Compound  Space group  System  Method  Result  expt.
tetragonal ordered Mg0.25Zn0.75Se  I-42m, #121  neutral missing selenium atom  r2SCAN  change in net spin moment caused by a single vacancy 0.00 μB  -
monoclinic BaCuSe2  P2_1/c, #14  -  r²SCAN+rVV10  mass per unit volume 6.00 g/cm^3; energy relative to the most stable decomposition products 100 meV per atom; crystal binding energy relative to isolated atoms 4.16 eV atom⁻¹  -
monoclinic ordered In0.25Ga0.75N  Cm, #8  -  HSE06  calculated band-gap energy 2.21 eV  In0.25Ga0.75N (alloy, P63mc): band gap = 2.55 eV (film, 105 nm, 295 K, optical transmission)
tetragonal Al2Mg4Th  P4_2/mnm, #136  -  r2SCAN  mass per unit volume 4.00 g/cm^3; crystal binding energy relative to isolated atoms 2.96 eV atom⁻¹; Fermi-level density of states 0.367 per eV per atom  -